DFT results

At the PBEsol level, MgCr<sub>2</sub>O<sub>4</sub> in I4<sub>1</sub>/amd shows a volume of 10.2 Å³ per atom. Experiment gives MgCr2O4 (I41/amd) a volume of 10.31 Å³/atom (diffraction).
According to rev-vdW-DF2, Bi<sub>2</sub>FeAlO<sub>6</sub> in Pmm2 ((001)-plane biaxial strain: +2%) (remark: not the ground state) has a longest distance from Bi to its first shell of neighbours of 2.335 Å and a strain normal to the (001) plane of -2.504 %.